{"formula": "Bi6Se2Te7", "sg": "C2/m, #12", "xc": "rev-vdW-DF2", "volume per atom [A^3/atom]": 33.7}
{"formula": "Ba2SnTiO6", "sg": "P4/mmm", "case": "+4.5% biaxial strain in the (001) plane", "xc": "rigid-ion Morse (force field)", "volume per atom [A^3/atom]": 14.1}
{"formula": "BaPTe3", "sg": "P21/c, #14", "xc": "MACE-MPA-0 (machine-learned potential)", "volume per atom [A^3/atom]": 36.2}
{"formula": "PtPdSi2", "sg": "P21/m, #11", "xc": "SevenNet-l3i5 (machine-learned potential)", "volume per atom [A^3/atom]": 15.3}
{"formula": "HfO2", "sg": "P42/nmc", "case": "+3% uniaxial strain along [001]", "measured": "unstrained HfO2 (P21/c): volume 11.53 Å³/atom (diffraction)", "xc": "GGA-PBEsol", "volume per atom [A^3/atom]": 11.0}
{"formula": "GeC3O8", "sg": "C2, #5", "xc": "GGA-PBEsol", "volume per atom [A^3/atom]": 8.9}
{"formula": "B2 NiAl", "sg": "Pm-3m, #221", "case": "[001] axis strained uniaxially by +2.4%", "measured": "unstrained NiAl (Pm-3m): volume 11.96 Å³/atom (diffraction)", "xc": "GGA-PBE", "volume per atom [A^3/atom]": 12.2}
{"formula": "MgZnSc4O8", "sg": "F-43m, #216", "case": "[001] axis strained uniaxially by +1.2%", "xc": "r²SCAN", "volume per atom [A^3/atom]": 12.0}
{"formula": "AgCl", "sg": "P63mc, #186", "measured": "AgCl (Fm-3m): volume 21.33 Å³/atom (diffraction)", "xc": "GGA-PBEsol", "volume per atom [A^3/atom]": 25.5}
{"formula": "CaCO3", "sg": "Pnma, #62", "case": "[001] axis strained uniaxially by +2%", "measured": "unstrained CaCO3 (Pnma): volume 11.35 Å³/atom (diffraction)", "xc": "GGA-PBE", "volume per atom [A^3/atom]": 13.0}
{"formula": "NaCuO", "sg": "I4/mmm, #139", "measured": "volume 15.27 Å³/atom (diffraction)", "xc": "PW91", "volume per atom [A^3/atom]": 15.7}
{"formula": "Mg2SSe", "sg": "R3m, #160", "xc": "MACE-MPA-0 (machine-learned potential)", "volume per atom [A^3/atom]": 25.2}
{"formula": "LaAgOTe", "sg": "P3m1, #156", "xc": "DFT-LDA", "volume per atom [A^3/atom]": 24.5}
{"formula": "WZ GaAs", "case": "[0001] axis strained uniaxially by -0.75%", "measured": "unstrained GaAs (F-43m): volume 22.59 Å³/atom (diffraction)", "xc": "GFN1-xTB (tight binding)", "volume per atom [A^3/atom]": 24.0}
{"formula": "B2 YAu", "sg": "Pm-3m, #221", "measured": "volume 22.54 Å³/atom (diffraction)", "xc": "r²SCAN", "volume per atom [A^3/atom]": 23.0}
{"formula": "NbO2", "sg": "C2/m, #12", "case": "(100) biaxial strain, ε = +2.4%", "measured": "unstrained NbO2 (I41/a): volume 11.71 Å³/atom (diffraction)", "xc": "WC", "volume per atom [A^3/atom]": 13.4}